Simulation summary

Formula; Symmetry; Theory; Result; experiment
MnOSe; Pnma, #62; r2SCAN+rVV10; "pressure coefficient of the band gap dE_g/dP -4.6 meV/GPa; calculated volume deformation potential of the band gap aV 0.16 eV; calculated slope of the minimum direct gap vs. ln(V/V0) 0.13 eV; fractional change in magnetic moment per fractional change in volume 0.18; incompressibility K 35.2 GPa"; -
perovskite NaZnF3; -; r²SCAN; "pressure coefficient of the band gap dE_g/dP 34.7 meV/GPa; calculated volume deformation potential of the band gap aV -2.73 eV; calculated slope of the minimum direct gap vs. ln(V/V0) -2.73 eV; incompressibility K 78.6 GPa"; bulk modulus 64.98 GPa (powder, synchrotron X-ray diffraction in a diamond anvil cell)